DFT results

Crystal, Symmetry, System, Functional, Remark, Result, experiment
AlB2-type chromium diboride, P6/mmm, -, optB86b-vdW, -, DOS near EF (about ±0.4 eV) 0.724 states/eV per atom; electron spin polarization in an energy window around EF 42.09 %; maximum local spin moment 1.197 μB, "ordered moment 0.5 μB (hexagonal C32 (AlB2-type), single crystal, for Cr, neutron scattering)"
nickel monoboride (NiB), Cmcm, "O_{B}, O doping level: 12.5%", GGA-PBEsol, -, DOS near EF (about ±0.4 eV) 0.392 states/eV per atom, -
Cs2CaCl2I2, I4/mmm, -, GAM, -, ε∞ (isotropic average) 2.899; long-wavelength index of refraction (isotropic average) 1.702; ne − no 0.023, -
RuRh2NiAl4, P4mm, -, r²SCAN, -, DOS near EF (about ±0.2 eV) 0.247 states/eV per atom, -
InNiO3 (001) surface, Pnma, 7.6 Å slab, DFT-LDA, -, theoretical E_gap 0.00 eV, -
Ca3ZnN, Pm-3m, "As_{N}, site fraction 1/8", HSE, -, DOS near EF (about ±0.4 eV) 0.442 states/eV per atom, -
B2 VRu, Pm-3m, "Y_{V}, site fraction 1/16", r²SCAN, doubtful, DOS near EF (about ±0.4 eV) 1.356 states/eV per atom, -
LiVPO5, Pnma, "Mg_{Li}, site fraction 1/4", PBEsol+U, -, total spin moment per cell 5 μB; maximum local spin moment 1.381 μB, -
Co2Cu5Al, R-3m, -, EAM (force field), -, shear modulus (VRH average) 36.17 GPa; aggregate Young's modulus Y (VRH) 96.79 GPa; elastic modulus C11 166.7 GPa; elastic modulus C12 73.69 GPa; elastic modulus C13 53.10 GPa; elastic modulus C33 204.2 GPa, -
Ca2TaPt3Si4, P-4m2, -, DFT-LDA, -, DOS near EF (about ±0.4 eV) 0.412 states/eV per atom, -
monoclinic barium bismuthate, C2/m, -, MACE-MPA-0 (machine-learned potential), -, average volume per atom 17.2 Å³/atom, volume 16.35 Å³/atom (diffraction)
Sc3ZrPd2 (110) surface, P4/mmm, 9.3 Å slab, v2-sregTM, doubtful, DOS near EF (about ±0.2 eV) 0.818 states/eV per atom, -
BiSb5SeTe8, Cm, "2D form, 1L", HSEsol, doubtful, VBM depth below vacuum 5.27 eV, -
Hf3Pd2CuZn3, P-62m, "In_{Zn}, In doping level: 16.7%", r²SCAN, -, DOS near EF (about ±0.4 eV) 0.500 states/eV per atom, -
ordered Sr0.75Ca0.25Al2, P3m1, "Sn_{Al} (site 1 of 4), site fraction 1/24", HSE, -, DOS near EF (about ±0.4 eV) 0.413 states/eV per atom, -
AgAl3, P4/nmm, "(100) surface, 10.1 Å film", DFT-LDA, doubtful: it includes the strain energy of another functional's geometry, surface formation energy 1.12 J/m^2, -